Computed values

[r2SCAN] Hf4Pt4Zn3Hg [No. 2]: calculated band gap = 0.00 eV
[SCAN] Ag2GeS2Te [No. 36], [010], [001] shear strain component = +1.5%: calculated band gap = 0.68 eV
[LDA] Mg2ZnAs2 [P3m1], -2.25% biaxial strain in the (0001) plane: volume = 18.8 Å³ per atom
[PBEsol] MgZnGeS4 [I-4], +1.2% uniaxial strain along [110]: lowest optical phonon at the zone centre (negative if imaginary) = 101.3 cm⁻¹, mean electronic relative permittivity = 5.797, long-wavelength refractive index (mean over directions) = 2.408
[r²SCAN+rVV10] NaSnN [No. 186]: volume = 17.2 Å³ per atom; vs experimental value: volume 17.44 Å³/atom (220 K, diffraction)
[DD-r²SCANH] HfSnO4 [Cmmm]: calculated smallest direct gap = 5.042 eV
[r2SCAN] Hf5Pt3 [No. 115], uniaxially strained by +1% along [001]: lowest optical phonon at the zone centre (negative if imaginary) = 60.66 cm⁻¹
[PET-OMat-S (machine-learned potential)] Mo, +1% [110] uniaxial strain, lateral dimensions fixed: energy relative to the unstrained cell = 1.844 meV/atom, uniaxial stress, positive in tension = 3.716 GPa
[r²SCAN+D3(BJ)] HfSn3SSe7 [No. 156], -1.2% (0001) biaxial strain: lattice constant a = 3.740 Å, lattice constant c = 24.97 Å, density = 6.144 g/cm³, mean distance to the nearest neighbour = 2.667 Å, shortest distance from Hf to its first shell of neighbours = 2.665 Å, longest distance from Hf to its first shell of neighbours = 2.666 Å
[OFR2] CaPt3P [No. 99]: volume = 17.3 Å³ per atom
[rVV10] BaSr7Au4 [No. 156]: density of states within about 0.4 eV of the Fermi level = 0.777 states/eV per atom
[HSE06] LuInSe2 [No. 160], +0.5% (0001) biaxial strain (remark: without LO-TO splitting): highest zone-center phonon = 165 cm⁻¹
[HSE06@PBE] BiTeCl [P63mc]: calculated smallest direct gap = 1.735 eV; vs experimental value: band gap 0.7 eV (polar hexagonal layered, optical spectroscopy)
[HSE06] Nb3Au2 [No. 139], -2.4% (001) biaxial strain: calculated band gap = 0.00 eV
[rVV10] InAl3P3Sb [No. 156]: elastic Debye temperature = 363.5 K
[r2SCAN] Zn2La2CuAgP4 [No. 8]: volume = 20.2 Å³ per atom
[SCAN0] Au2SiS3 [No. 36]: calculated band gap = 3.05 eV
[WC] Pt3In4 [No. 65]: density of states within about 0.2 eV of the Fermi level = 0.275 states/eV per atom
[LDA] PdIn [Pm-3m], +1.6% uniaxial strain along [110], other dimensions held: lowest optical phonon at the zone centre (negative if imaginary) = 135.3 cm⁻¹
[PBEsol] Ga4Al2N4SbP [No. 8], -1.5% (100) biaxial strain (remark: without LO-TO splitting): highest zone-center phonon = 688 cm⁻¹
[r2SCAN] NbPt2 [No. 71], [100], [001] shear strain component = +3%: calculated band gap = 0.00 eV
[SevenNet-0 (machine-learned potential)] LaIr2B2N [No. 139], +1.6% [001] uniaxial strain, lateral dimensions fixed: lowest optical phonon at the zone centre (negative if imaginary) = 62.89 cm⁻¹
[r2SCAN] CaPtN [No. 131], +3% (110) biaxial strain: volume = 17.3 Å³ per atom
[HSE06] Cs2MoOF5 [No. 107] (remark: without LO-TO splitting): highest zone-center phonon = 990 cm⁻¹
[N12] SnSiO4 [No. 82], uniaxially strained by -3.6% along [100]: volume = 18.1 Å³ per atom
[MS-PBEl] Sr2RuGa [No. 160], (0001)-plane biaxial strain: +1.5%, cell clamped out of plane: calculated band gap = 0.00 eV
[PBEsol] Y4AuZn2Al [R-3m]: volume = 22.2 Å³ per atom
[PBEsol] Ba2CdF6 [No. 71] (remark: without LO-TO splitting): highest zone-center phonon = 343 cm⁻¹
[HSE06] Hf4AuGaN2 [No. 187] (remark: doubtful: it includes the strain energy of another functional's geometry): formation energy = -1.15 eV per atom
[r2SCAN] CsH2N [Cm], +2% biaxial strain in the (100) plane: longest distance from Cs to its first shell of neighbours = 3.614 Å, strain normal to the (100) plane = -1.957 %
[r²SCAN+rVV10] BaAsO3 [No. 225]: formation energy = -2.10 eV per atom
[MACE-MPA-0 (machine-learned potential)] Ti5Ni3 [P4/mmm]: lowest optical phonon at the zone centre (negative if imaginary) = 69.16 cm⁻¹